First-principles data

Co1 F5 Li3 (space group P-1, No. 2)
functional: derived from harmonic phonons (r2SCAN+U, with PBEsol+U's Born charges)
volumetric specific heat at 298 K from r2SCAN+U harmonic phonons: 3.49 MJ/(m³·K)

Cu1 In1 Pd2 (space group I4/mmm, No. 139)
functional: r2SCAN meta-GGA
ρ: 10.67 g/cm3
energy above the lowest-energy combination of other phases: -18 meV per atom
crystal binding energy relative to isolated atoms: 4.07 eV atom⁻¹
DOS(E_F): 0.24 per eV per atom

Al6 Tc1 Ti1 (space group P4/mmm, No. 123)
functional: r2SCAN meta-GGA
ρ: 4.27 g/cm3
energy above the lowest-energy combination of other phases: 17 meV per atom
crystal binding energy relative to isolated atoms: 4.51 eV atom⁻¹
DOS(E_F): 0.22 per eV per atom

Ni3Be2Si4 (space group Pnnm)
functional: r2SCAN meta-GGA
enthalpy of formation: -0.3 eV atom⁻¹

Ba1 Bi1 Sn1 Zn2 (space group P4/nmm, No. 129)
functional: r2SCAN meta-GGA
phonon contribution to the resistivity at T = 300 K along the best-conducting axis: 21.95 uOhm cm

ZnCl2 (space group R3)
functional: r2SCAN+rVV10
magnetization M: 0.0 μB/atom

Cd1 Li1 Mg2 (space group Fm-3m, No. 225)
functional: r2SCAN meta-GGA
ρ: 3.52 g/cm3
crystal binding energy relative to isolated atoms: 1.69 eV atom⁻¹
DOS(E_F): 0.242 per eV per atom

Ge2 Li1 O6 Sb1 (space group C2/c, No. 15)
functional: r2SCAN+rVV10
mean atomic volume: 12 Å3/atom

aluminium sulfide (space group R-3c, No. 167)
functional: r2SCAN meta-GGA
static dielectric constant ε_0: 14

Cs1 Sb1 Se2 (space group Cc, No. 9)
functional: r2SCAN meta-GGA
ρ: 3.80 g/cm3
crystal binding energy relative to isolated atoms: 2.88 eV atom⁻¹
experiment: Cs1 Sb1 Se2 (P21/c): density 4.92 g/cm³ (direct density measurement)

As2 Ir2 Sr1 (space group I4/mmm, No. 139), wavelength: 633, thickness: 10
functional: r2SCAN meta-GGA
average C_abs/V of a small sphere in water (λ = 400–700 nm): 16.3 μm² per μm³
average C_abs/V of a small sphere in water (λ = 700–1350 nm): 8.5 μm² per μm³
average interband ε_2 from 800 to 2500 nm: 10.9

Ge3 Sn1 Te4 (space group R3m, No. 160)
functional: r2SCAN+rVV10
magnetization M: 0.0 μB/atom

potassium tetrafluorobromate (space group I4/mcm, No. 140)
functional: r2SCAN+rVV10
mean atomic volume: 17 Å3/atom
experiment: volume 17.63 Å³/atom (diffraction)

SrAg2I4 (space group I422)
functional: HSE06 hybrid DFT
calculated band-gap energy: 3.5 eV

potassium zirconate (space group Cmcm, No. 63)
functional: HSE06 hybrid DFT
calculated direct gap E_g^dir: 5.11 eV

Al6 As8 Mg6 S15 (space group P2/m, No. 10), gap: HSE06, wavelength: 589, thickness: 500
functional: r2SCAN+rVV10 with independent particles and HSE06's gap
spread in the absorption edge across light polarizations: 1.02 eV
absorption coefficient at 589 nm: 4.07 per μm
photovoltaic efficiency limit for an absorber thickness of 500 nm: 30.6 %
high-frequency dielectric constant ε_∞ in the independent-particle approximation: 6.73

monoclinic chromium(II) sulfide
functional: r2SCAN meta-GGA
enthalpy of formation: -0.9 eV atom⁻¹
experiment: formation enthalpy -155.65 kJ/mol (monoclinic, 298 K)

Al2 Mg1 Rh3 (space group P-3m1, No. 164)
functional: r2SCAN meta-GGA
ρ: 7.87 g/cm3
energy above the lowest-energy combination of other phases: -6 meV per atom
DOS(E_F): 0.19 per eV per atom

Pb2SnI2Cl4 (space group R-3m)
functional: r2SCAN meta-GGA
electronic contribution to the dielectric constant: 4.92

BaAu2 (space group P6/mmm)
functional: r2SCAN+rVV10
magnetization M: 0.0 μB/atom

Ba2 O6 Sn1 Ti1 (space group Fm-3m, No. 225)
functional: HSE06 hybrid DFT
calculated direct gap E_g^dir: 4.63 eV
ρ: 6.72 g/cm3
energy above the lowest-energy combination of other phases: -1 meV per atom

wurtz-stannite Li2CdSnS4
functional: r2SCAN+rVV10
hole effective mass in the heaviest direction: 2.15 mₑ
energy separation between the highest and second-highest valence bands at the VBM k-point: 0.04 eV
minimum CB to CB+1 separation ΔE_min around the CBM: 0.52 eV
smallest energy separation to the next band among states near the valence band maximum: 0.00 eV

Ge1 Sb1 Zr1 (space group P4/nmm, No. 129)
functional: r2SCAN meta-GGA
electron-phonon resistivity at 300 K: 23 uOhm cm

YInP2Se6 (space group P21)
functional: r2SCAN meta-GGA
enthalpy of formation: -0.7 eV atom⁻¹

Ge1 La1 O6 P1 (space group P312, No. 149), temperature: 300, grain: 20
functional: Boltzmann equation in PET-MAD, on a structure that the potential relaxed and DFT didn't
MLIP-BTE ⟨κ_lat⟩ at 300 K: 9.46 W m⁻¹ K⁻¹
largest eigenvalue of the κ_l tensor at 300 K (MLIP + BTE): 10.13 W m⁻¹ K⁻¹
min. principal κ_L (300 K, BTE, MLIP): 8.13 W m⁻¹ K⁻¹
κ_L anisotropy (max/min) at 300 K from the phonon BTE with an ML potential: 1.25
average isotopically pure lattice thermal conductivity at 300 K (BTE, machine-learning potential): 9.52 W m⁻¹ K⁻¹
average phonon linewidth-to-frequency ratio at 300 K from the Boltzmann transport equation with a machine-learned interatomic potential: 1.3 %

Hf1 Mo1 Sb4 (space group Cm, No. 8)
functional: r2SCAN meta-GGA
enthalpy of formation: -0.2 eV atom⁻¹

Co2 Ni1 P6 (space group P21/c, No. 14)
functional: r2SCAN meta-GGA
enthalpy of formation: -0.5 eV atom⁻¹

lithium tetrahydroberyllate (space group I-4, No. 82)
functional: HSE06 hybrid DFT
calculated direct gap E_g^dir: 6.22 eV

NaCd4P3 (space group R-3m)
functional: r2SCAN meta-GGA
calculated direct gap E_g^dir: 0.39 eV

Sn2 Zr1 (space group Fddd, No. 70)
functional: r2SCAN+rVV10
ρ: 8.08 g/cm3
energy above the lowest-energy combination of other phases: -78 meV per atom
crystal binding energy relative to isolated atoms: 4.80 eV atom⁻¹
DOS(E_F): 0.33 per eV per atom

tetragonal thallium monoselenide (space group I4/mcm, No. 140)
functional: r2SCAN+rVV10
ρ: 8.32 g/cm3
energy above the lowest-energy combination of other phases: -26 meV per atom
crystal binding energy relative to isolated atoms: 2.90 eV atom⁻¹
experiment: density 8.2 g/cm³ (tetragonal)

Mg1 Sb1 Tl1 (space group Pnma, No. 62)
functional: HSE06 hybrid DFT
calculated direct gap E_g^dir: 0.93 eV